* orthorhombic KNaCa2Cl2Br4 (Amm2, No. 38): LDA volume 27.0 Å³/atom
* NaAgAl2S4 (I-4), -2% biaxial strain in the (001) plane: HISS volume 21.7 Å³/atom
* CdI2-type HfSe2: r²SCAN+D3(BJ) volume 25.1 Å³/atom
* tetragonal Ca2SnO4 (I4/mmm, No. 139): optPBE-vdW volume 14.2 Å³/atom; vs measured: Ca2SnO4 (Pbam): volume 13.02 Å³/atom (diffraction)
* tetragonal BaScIn2 (P4/mmm, No. 123): HSE06 volume 29.3 Å³/atom
* tetragonal Cu4S3O (I-42m, No. 121), under an applied pressure of 2.5 GPa: HSE06 volume 15.6 Å³/atom
* orthorhombic InBPAs (Pmm2, No. 25): r²SCAN volume 19.0 Å³/atom
* hexagonal HfSe (P6_3/mmc, No. 194): SOGGA11 volume 19.5 Å³/atom
* CdSbSe3 (R-3): LDA volume 26.4 Å³/atom
* rutile MgF2: LDA volume 10.4 Å³/atom; vs measured: volume 10.73 Å³/atom (diffraction)
* orthorhombic ordered Si0.5Ge0.5 (Amm2, No. 38): HSE06 volume 21.4 Å³/atom
* Sn3Pt2S8Se2 (P3m1): r²SCAN+rVV10+SOC volume 21.9 Å³/atom